DFT results

[DFT-HSE06] Zr4BTe4 (#12): theoretical E_g = 0.0 eV
[DFT-HSE06] SrCoSeO6 (#149): theoretical E_g = 0.0 eV
[TASK] Hf2Nb2CN2 (#44): theoretical E_g = 0.0 eV
[vdW-DF-C09] Ba2MgAu (R3m), (11-20) surface, 4.7 Å film: theoretical E_g = 0.0 eV
[HSE06+SOC] KCrS2 (#164): theoretical E_g = 2.4 eV
[GLLB-SC] (100) CaPtH4 surface (#71), 5.8 Å film: theoretical E_g = 3.6 eV
[DFT-HSE06] Cd2ZnSSe2 (#36): theoretical E_g = 2.0 eV
[DFT-r2SCAN] Au6GeBi2 (P-3m1), (0001) surface, 17.4 Å film: theoretical E_g = 0.0 eV
[DFT (LDA)] (100) SrNiSi3 surface (#107), 8.3 Å film: theoretical E_g = 0.0 eV
[DFT-HSE06] BaMgPdAl (R3m), (11-20) surface, 11.2 Å film: theoretical E_g = 0.0 eV
[HSEsol] C3N2H4I (#12): theoretical E_g = 3.8 eV
[HISS] ordered In0.5Al0.5Cl3 (#5), atomically thin sheet, 3 layers: theoretical E_g = 6.1 eV
[DFT-HSE06] Cs4AuBr3 (Cmmm): theoretical E_g = 3.9 eV
[BEEF-vdW] Sc10Sb3As5Se2 (#6): theoretical E_g = 0.0 eV
[evGW0@r²SCAN] K2BrClF2 (Fmm2): theoretical E_g = 6.4 eV
[PBEsol0] KIrTeSe (#12): theoretical E_g = 2.1 eV
[r²SCAN+rVV10] (110) Ti5Ni3 surface (#123), 6.3 Å film: theoretical E_g = 0.0 eV
[DFT-HSE06] Ba2Ti2O5 (#123): theoretical E_g = 0.0 eV
[HSEsol] FeCo3Ni8 (P-31m), (10-10) surface, 11.0 Å film: theoretical E_g = 0.0 eV
[DFT-HSE06] Al4GaP3As2 (Cm), (010) surface, 3.9 Å film: theoretical E_g = 2.8 eV
[r²SCAN+D3(BJ)] Mg3TiRh4 (R-3m), (11-20) surface, 10.9 Å film: theoretical E_g = 0.0 eV
[DFT-HSE06] (010) PbCd2ZnSe4 surface (#8), 4.2 Å film: theoretical E_g = 3.2 eV
[DFT (LDA)] 3R-WS2 (R3m), sheet, 3 layers: theoretical E_g = 1.2 eV [observed: WS2 (R3m): band gap 2.38 eV (nanostructure, 1 layer, 295 K, scanning tunnelling spectroscopy)]
[SCAN] Mg4ZnSe5 (R3m), (11-20) surface, 8.3 Å film: theoretical E_g = 3.0 eV